DFT results

RbCd5 in No. 191; AM05; D(E) averaged from about 0.2 eV below to about 0.2 eV above EF: 0.424 states/eV per atom
LiNaSO4 in I-4; PBEsol+D3; cell volume per atom: 13.4 Å³ per atom; vs experiment: LiNaSO4 (P31c): volume 11.83 Å³/atom (296 K, diffraction)